DFT (r2SCAN) run on SnSi₄C₅ in P3m1 (remark: doubtful) finished: lattice thermal conductivity along the c axis at 300 K = 58.25 W/(m K)
DFT (PBEsol) run on GeSi2 in I41/amd, -1% uniaxial strain along [100] (remark: doubtful: two programs disagree under PBEsol) finished: lattice thermal conductivity along the c axis at 300 K = 43.12 W/(m K)
r2SCAN+D3(BJ) run on CdI2-type SnSe₂, under 2 GPa pressure (remark: doubtful) finished: lattice thermal conductivity along the c axis at 300 K = 2.497 W/(m K) [expt.: SnSe2 (P-3m1) at ambient pressure: thermal conductivity = 0.9 W/(m K) (single crystal, along c, 300 K, laser flash)]
DFT (PBEsol) run on LaBN₂ in R3̄m (remark: doubtful: two programs disagree under PBEsol) finished: lattice thermal conductivity along the c axis at 300 K = 18.13 W/(m K)
DFT (r2SCAN) run on Ga₆As₅Sb in P4̄m2 (remark: doubtful) finished: lattice thermal conductivity along the c axis at 300 K = 18.54 W/(m K)
DFT (PBEsol) run on CdZn₃O₄ in R3m (remark: doubtful) finished: lattice thermal conductivity along the c axis at 300 K = 5.626 W/(m K)
DFT (r2SCAN) run on Ga₃B₄P₇ in R3m (remark: doubtful) finished: lattice thermal conductivity along the c axis at 300 K = 28.98 W/(m K)
DFT (r2SCAN) run on Ti₂Ge₃C₅ in P3m1 (remark: doubtful) finished: lattice thermal conductivity along the c axis at 300 K = 44.27 W/(m K)
DFT (r2SCAN) run on Cd₂Zn₃S₄Te in R3m (remark: doubtful) finished: lattice thermal conductivity along the c axis at 300 K = 0.968 W/(m K)
DFT (r2SCAN) run on MgZn₇S₆Se₂ in P3m1 (remark: doubtful) finished: lattice thermal conductivity along the c axis at 300 K = 8.658 W/(m K)
DFT (PBEsol) run on RbIrSe2 in R-3m (remark: doubtful: two programs disagree under PBEsol) finished: lattice thermal conductivity along the c axis at 300 K = 2.046 W/(m K)
DFT (PBEsol) run on MgCN₂ in R3̄m, -1% [112̄0] uniaxial strain (remark: doubtful) finished: lattice thermal conductivity along the c axis at 300 K = 25.65 W/(m K)
r2SCAN+rVV10 run on r-BN, +2% [112̄0] uniaxial strain (remark: doubtful: two programs disagree under rev-vdW-DF2) finished: lattice thermal conductivity along the c axis at 300 K = 12.59 W/(m K) [expt.: unstrained BN (hexagonal (α-BN), P63/mmc): thermal conductivity = 2.9 W/(m K) (along c)]
DFT (PBEsol) run on MgGa2SiN4 in I-42m (remark: doubtful: two programs disagree under PBEsol) finished: lattice thermal conductivity along the c axis at 300 K = 70.82 W/(m K)
rVV10 run on 3R-MoTe2 in R3m (remark: doubtful) finished: lattice thermal conductivity along the c axis at 300 K = 2.366 W/(m K) [expt.: MoTe2 (P63/mmc): thermal conductivity = 2.5 W/(m K) (single crystal, along c, 300 K, TDTR)]
DFT (r2SCAN) run on ZrGe₅N₈ in R3̄m (remark: doubtful) finished: lattice thermal conductivity along the c axis at 300 K = 10.60 W/(m K)
DFT (PBEsol) run on Rb₂TeO₄ in I4/mmm (remark: doubtful: two programs disagree under PBEsol) finished: lattice thermal conductivity along the c axis at 300 K = 1.306 W/(m K)
DFT (r2SCAN) run on Mg₄CdZnO₆ in P3̄m1, -1.6% [0001] uniaxial strain (remark: doubtful: the k-mesh, or the interpolation on it, may be too coarse) finished: lattice thermal conductivity along the c axis at 300 K = 7.288 W/(m K)
DFT (r2SCAN) run on Ga3AlAs4 in P3m1 (remark: doubtful) finished: lattice thermal conductivity along the c axis at 300 K = 28.30 W/(m K)
DFT (PBEsol) run on Ga2Al4P3Sb3 in P3m1 (remark: doubtful) finished: lattice thermal conductivity along the c axis at 300 K = 7.836 W/(m K)
DFT (PBEsol) run on Hf₃N₄ in R3̄m (remark: doubtful) finished: lattice thermal conductivity along the c axis at 300 K = 6.597 W/(m K)
DFT (r2SCAN) run on GaAlBAs₃ in P3m1 (remark: doubtful: two programs disagree under PBEsol) finished: lattice thermal conductivity along the c axis at 300 K = 23.85 W/(m K)
DFT (r2SCAN) run on Cd₂Hg₂ZnTe₅ in R3m (remark: doubtful) finished: lattice thermal conductivity along the c axis at 300 K = 0.872 W/(m K)
DFT (PBEsol) run on YTeBr in P4/nmm (remark: doubtful: two programs disagree under PBEsol) finished: lattice thermal conductivity along the c axis at 300 K = 1.802 W/(m K)
DFT (r2SCAN) run on AuIn₄AlTe₈ in P4̄2m (remark: doubtful) finished: lattice thermal conductivity along the c axis at 300 K = 0.435 W/(m K)
DFT (PBEsol) run on Hg₄STe₃ in R3m (remark: doubtful; metallic, and in good metals electrons carry most of the heat; the lattice part leaves out scattering by electrons, so may be too high) finished: lattice thermal conductivity along the c axis at 300 K = 0.488 W/(m K)
DFT (PBEsol) run on Ga₂AlAs₃ in I4̄m2, under 1.5 GPa pressure (remark: doubtful: two programs disagree under PBEsol) finished: lattice thermal conductivity along the c axis at 300 K = 26.27 W/(m K)
DFT (r2SCAN) run on HfZrO₄ in I4₁/a (remark: doubtful) finished: lattice thermal conductivity along the c axis at 300 K = 3.061 W/(m K)
DFT (r2SCAN) run on AlBN₂ in R3m, under 15 GPa pressure (remark: doubtful) finished: lattice thermal conductivity along the c axis at 300 K = 57.73 W/(m K)
DFT (r2SCAN) run on In4P2AsSb in P3m1 (remark: doubtful) finished: lattice thermal conductivity along the c axis at 300 K = 12.19 W/(m K)
DFT (PBEsol) run on Ga₂Al₂AsBi₃ in P3m1 (remark: doubtful; metallic, and in good metals electrons carry most of the heat; the lattice part leaves out scattering by electrons, so may be too high) finished: lattice thermal conductivity along the c axis at 300 K = 4.842 W/(m K)
DFT (r2SCAN) run on Ga₄NP₂As in P4̄m2 (remark: doubtful) finished: lattice thermal conductivity along the c axis at 300 K = 16.05 W/(m K)